{"formula": "Th2Al2C3", "sg": "Pnnm", "case": "Zr substituting for Th, 1 in 8", "xc": "TM", "N(E) within ~0.4 eV of EF [states/eV per atom]": 0.164}
{"formula": "δ-GaSe", "sg": "P63mc", "case": "sheet, 1 layer", "observed": "GaSe (phase not stated): electron affinity = 3.35 eV", "xc": "r2SCAN+D3(BJ)", "electron affinity (EA) [eV]": 3.5}
{"formula": "Fe₅CoRh₂", "sg": "I4/mmm", "xc": "r²SCAN", "N(E) within ~0.4 eV of EF [states/eV per atom]": 0.394, "spin polarization near EF [%]": -38.13, "Voigt–Reuss–Hill shear modulus [GPa]": 105.3, "VRH Young's modulus [GPa]": 270.0, "highest zone-center phonon frequency of the computed cell [cm⁻¹]": 316.5, "largest atomic spin magnetic moment [Bohr magnetons]": 3.209}
{"formula": "Cs₂SrMnBr₆", "sg": "P-3m1", "case": "(10-10) surface, 20.0 Å film", "xc": "r2SCAN+rVV10", "largest atomic spin magnetic moment [Bohr magnetons]": 4.607}
{"formula": "MgZn2-type KNa₂", "case": "neutral interstitial Na (Naᵢ), 36-atom cell, K-rich", "xc": "PBEsol", "E_form [eV]": 0.6}
{"formula": "Fe₄ZnGa", "sg": "C2/m", "case": "(110) surface, 14.0 Å film", "xc": "BEEF-vdW", "remark": "doubtful: it includes the strain energy of another functional's geometry", "surface formation energy [J m-2]": 2.3}
{"formula": "ordered Mg₀.₅Zn₀.₅S", "sg": "Pmc2₁", "case": "(010) surface, 20.3 Å film", "xc": "r²SCAN", "calculated minimum direct band gap [eV]": 3.220}
{"formula": "InAl₂Sb₃", "sg": "C2", "case": "(100) surface, 13.3 Å film", "xc": "HSE12", "calculated minimum direct band gap [eV]": 1.509}
{"formula": "Zr₂SnS₆", "sg": "P-3m1", "case": "neutral Sn-on-S antisite defect (Sn_S) (site 2 of 3), 36-atom cell, from the pure elements", "xc": "LDA", "remark": "doubtful: it includes the strain energy of another functional's geometry", "E_form [eV]": 1.5}
{"formula": "ZrCd₃", "sg": "Pm-3m", "case": "(111) surface, 15.0 Å film", "xc": "optB86b-vdW", "E_vac − EF [eV]": 4.0}
{"formula": "Ba4AsBr5", "sg": "Immm", "case": "(100) surface, 9.7 Å film", "xc": "LDA", "IP [eV]": 3.2}
{"formula": "Ba3Nb4O12", "sg": "Im-3m", "case": "neutral Ba-on-Nb antisite, 38-atom cell, from the pure elements", "xc": "SevenNet-l3i5 (machine-learned potential)", "E_form [eV]": -0.1}
{"formula": "In₂Al₃Ga₃Te₄S₄", "sg": "Cm", "xc": "r2SCAN+D3(BJ)", "remark": "doubtful: the gap is so narrow that the bands may be inverted", "harmonic average of the effective mass of holes over crystal directions [m₀]": 0.302}
{"formula": "Mg₄AlSn", "sg": "P4/mmm", "case": "(101) surface, 15.4 Å film", "xc": "MS-B86bl", "E_vac − EF [eV]": 3.5}
{"formula": "Al₃NP₂", "sg": "Imm2", "case": "Pb at the Al position (Pb_Al) (next to 2 N), 1 in 27", "xc": "PBEsol", "substitutional energy [eV]": 2.5}
{"formula": "cubic strontium titanate", "sg": "Pm-3m", "observed": "shear modulus = 117 GPa (perovskite, isotropic aggregate value), Young's modulus = 267 GPa, C11 = 322 GPa (cubic perovskite, resonant ultrasound spectroscopy), C12 = 102.5 GPa (cubic perovskite, single crystal, 295 K), C44 = 122 GPa (cubic perovskite), Poisson's ratio = 0.226 (perovskite, 298 K, Hill average of single-crystal elastic constants, ultrasonic pulse)", "xc": "PBEsol", "Voigt–Reuss–Hill shear modulus [GPa]": 117.7, "VRH Young's modulus [GPa]": 291.7, "elastic constant C11 [GPa]": 350.6, "elastic constant C12 [GPa]": 103.8, "elastic constant C44 [GPa]": 114.1, "VRH Poisson's ratio": 0.239}